tetragonal thallium magnesium selenide Tl2MgSe4 in I-4, no. 82
functional: r²SCAN+rVV10
atomic volume: 28.9 Å^3/atom

trigonal barium copper sulfide BaCu2S2 in P-3m1, no. 164
functional: r²SCAN+rVV10
atomic volume: 19.8 Å^3/atom
experimental value: BaCu2S2 (Pnma): volume = 19.51 Å³/atom (diffraction)